- IrSn (#166): optB88-vdW volume 19 A^3/atom; vs experimental value: IrSn (P63/mmc): volume 19.05 Å³/atom (diffraction)
- MoReS2Te2 (Imm2): r²SCAN largest Te–ligand distance in the first coordination shell 2.901 Å
- SrIr3Ga2 (#191): r2SCAN+rVV10 (remark: doubtful) density of states N(E) averaged over approximately E_F ± 0.2 eV 0.466 states/eV per atom
- BeCdZnSe3 (Imm2): PBEsol density 5.282 g/cc, mean nearest-neighbour (NN) spacing 2.384 Å, lattice parameter along the a axis 3.926 Å, cell length b 3.927 Å, c-axis lattice parameter 17.28 Å, mean bond length between the Be site and its 4 nearest neighbours 2.285 Å
- Sc2TaFe2 (Cmmm): r²SCAN volume 17 A^3/atom
- Ni7Cu3 (#12): r²SCAN density of states N(E) averaged over approximately E_F ± 0.2 eV 0.868 states/eV per atom, DOS spin polarization near E_F -62.90 %, highest spin moment of any atom 0.621 μB
- SnGeSi4 (#164): HSE06 (remark: doubtful) theoretical minimum direct band gap 0.597 eV
- WMo2S2Te4 (#156), +2% uniaxial deformation along [11-20], cell otherwise fixed: r2SCAN+D3(BJ) ΔE vs. the undeformed cell 4.320 meV per atom, uniaxial stress (tension positive) 3.006 GPa
- α-cesium tetraiodocadmate (#11): PET-MAD-S 1.6+D3(BJ) (machine-learned potential) volume 48 A^3/atom; vs experimental value: volume 48.66 Å³/atom (295 K, diffraction)
- Sc4W3S (#65): r2SCAN+D3(BJ) theoretical band-gap energy 0.0 eV
- SrLaAgS2Se (Cmcm): OFR2 CBM effective mass 1.29 m_e
- Al3In3Sb4As2 (P3m1): r²SCAN formation enthalpy -0.3 eV atom⁻¹